First-principles data

| compound | symmetry | case | method | calculated band gap [eV] | lab value |
|---|---|---|---|---|---|
| HfPN3 | Amm2, orthorhombic | - | GW (G0W0@PBEsol) | 2.02 | - |
| PbCdSe2 | R-3m, rhombohedral | +3% (0001) biaxial strain | GGA-PBE | 0.39 | - |
| Sc3InB | Pm-3m, cubic | constrained to the Sc3InN lattice | GGA-PBEsol | 0.00 | - |
| Sc3Al2InN6 | P1, triclinic | atomic ordering with Cm symmetry | WC | 1.16 | - |
| black arsenic | - | - | HSEsol | 0.00 | band gap 0.29 eV (quoted from a scanning tunnelling study) |
| PZT 50/50 | I4mm, tetragonal | - | HSE | 3.64 | - |
| Cu2SbBr | P3m1, trigonal | - | PBE+D4 | 0.00 | - |
| La2NiZnO6 | R-3, rhombohedral | +3% strain along [0001], no Poisson relaxation | DFT-LDA | 0.92 | - |
| HgMn3Te4 | P-3m1, trigonal | - | r2SCAN+rVV10 | 0.00 | - |
| Ga4Al4N7Sb | Cm, monoclinic | - | GGA-PBEsol | 0.00 | - |
| TiNbGe2 | Amm2 | +1.5% biaxial strain in the (100) plane, other dimensions held | GGA-PBE | 0.00 | - |
| AlBiO3 | R-3, rhombohedral | +2.4% (0001) biaxial strain | HSE06@PBE | 3.91 | - |
| vaterite calcium carbonate (Ama2 model) | - | at 5 gigapascals | GW (G0W0@PBE) | 7.66 | - |
| cubic sodium sulphide | - | +1% (001) biaxial strain | GW (G0W0@PBE) | 4.09 | - |
| Cd5Se2Te3 | I-4m2, tetragonal | - | HSEsol | 1.28 | CdSe0.4Te0.6 (alloy): band gap 1.32 eV (minimum of gap versus composition) |
| InGaAsP | Pmm2, orthorhombic | - | GW (G0W0@PBE) | 0.81 | - |
| Mg3Cd3Zn2S8 | C2/m, monoclinic | - | HSE06@PBE | 1.71 | - |
| Sc2GaAlN4 | Pmm2, orthorhombic | - | GGA-PBE | 1.42 | - |
| HfSSe | - | free-standing 2D crystal | GGA-PBE | 0.71 | - |
| Ag5Bi3Sb4 | Pmm2 | - | DFT-LDA | 0.00 | - |
| TiSi2O6 | C222, orthorhombic | under uniaxial strain of -2.4% in the [010] direction | HSEsol | 5.88 | - |
| CuAlTi2O6 | R3, rhombohedral | - | PBE+rVV10L | 1.01 | - |
| MgCd3Zn2O6 | Cm | +1.6% biaxial strain in the (001) plane | PBEsol0 | 2.35 | - |
| InBAlN3 | P21 | - | WC | 2.52 | - |